Calculated properties

## NaYS2 [R-3m]
HSE06 results
theoretical Eg (direct): 4.171 eV

## fergusonite NbLaO₄ [No. 15], (001) in-plane biaxial strain of +2.4%, no out-of-plane cell relaxation
HSE06 results
theoretical Eg (direct): 5.531 eV
measured: unstrained NbLaO4 (monoclinic fergusonite, C2/c): band gap 4.35 eV (powder, UV-vis diffuse reflectance)

## 15R-SiC [R3m]
revPBE0 results
theoretical Eg (direct): 5.021 eV
measured: SiC (cubic, F-43m): smallest direct gap 6.0 eV (300 K)

## Zn₅CdSe₆ [No. 115]
GW (G0W0 from PBEsol) results
theoretical Eg (direct): 1.964 eV
measured: Zn5CdSe6 (alloy, F-43m): band gap 2.43 eV (295 K, free-exciton photoluminescence)

## Sb₂Se₂Te [No. 166]
HSE06+D3 results
theoretical Eg (direct): 0.922 eV

## Sr₂AsCl [No. 166]
HSE06 results
theoretical Eg (direct): 2.047 eV

## NaH₃N₃C₃O₃Cl [No. 160], (0001) in-plane biaxial strain of -2.25%, no out-of-plane cell relaxation
HLE16 results
theoretical Eg (direct): 4.908 eV

## ordered AlAs₀.₈Sb₀.₂ [No. 160], keeping the Ga₅As₄Sb lattice
HSE06 results
theoretical Eg (direct): 1.592 eV